First-principles data

## V$_{4}$Se$_{7}$S (#156), non-spin-polarized
MS-PBEl results
remark: doubtful: it includes the strain energy of another functional's geometry
energy relative to the ferromagnetic start: 123.3 meV per V atom

## Nb$_{2}$Mg$_{3}$O$_{8}$ (#12), -2% [100] uniaxial strain
DFT-PBEsol results
onset of strong absorption (10 per μm): 4.841 eV
reflectance at 589 nm: 13.06 %
refractive index at 589 nm: 2.132
extinction coefficient at 589 nm: 0.000
refractive index at 193 nm: 2.251
extinction coefficient at 193 nm: 1.033

## CoCu$_{2}$Ba$_{2}$O$_{2}$Se$_{2}$ (#139)
SevenNet-l3i5 (machine-learned potential) results
lowest optical phonon at the zone centre (negative if imaginary): -126.3 cm⁻¹

## MnP-type IrSi (Pnma), +3% uniaxial strain along [010]
hybrid DFT (HSE06) results
theoretical band gap: 0.00 eV

## MoReNb$_{4}$ (#65)
DFT (r2SCAN) results
formation energy: -0.22 eV/atom

## zinc telluride (ZnTe) (#181), under 8 GPa pressure
hybrid DFT (HSE06) results
volume: 23.2 Å³/atom
lab value: ZnTe (F-43m) at ambient pressure: volume 28.22 Å³/atom (diffraction)

## vanadium(III) oxide chloride (VOCl), atomically thin sheet, +1.2% in-plane biaxial strain
DFT (LDA) results
theoretical band gap: 0.00 eV

## ZnHgMg$_{2}$Se$_{4}$ (#160)
vdW-DF-cx results
mean electron effective mass: 0.10 m_e

## Mo2Ni (I4/mcm), -0.8% biaxial strain in the (001) plane
EAM (force field) results
volume: 14.1 Å³/atom

## V5MoRu4 (P4/mmm)
MACE-MPA-0 (machine-learned potential) results
shear modulus (Hill average): 77.82 GPa
Young's modulus (Hill average): 210.5 GPa
elastic constant C11: 318.3 GPa
elastic constant C12: 210.7 GPa
elastic constant C13: 187.4 GPa
elastic constant C33: 328.5 GPa

## In$_{3}$AlSe$_{4}$ (#1), P1 ordered phase, 50% dissimilar pairs
r2SCAN0 results
theoretical band gap: 2.51 eV

## AlRhIrMg (#216), (001) biaxial strain, ε = +2%
hybrid DFT (HSE06) results
theoretical band gap: 0.00 eV

## Cu$_{3}$AuSr$_{4}$ (#25)
DFT-PBEsol results
density of states within about 0.2 eV of the Fermi level: 0.536 states/eV per atom

## Ca$_{2}$SO (#51)
MACE-MPA-0 (machine-learned potential) results
formation energy: -2.31 eV/atom

## SnNbS$_{4}$ (#59)
MACE-MPA-0 (machine-learned potential) results
remark: doubtful: it includes the strain energy of another functional's geometry
formation energy: -0.50 eV/atom

## Ga$_{6}$Zn$_{6}$Cr (#12)
PBEsol+DMFT results
theoretical band gap: 0.00 eV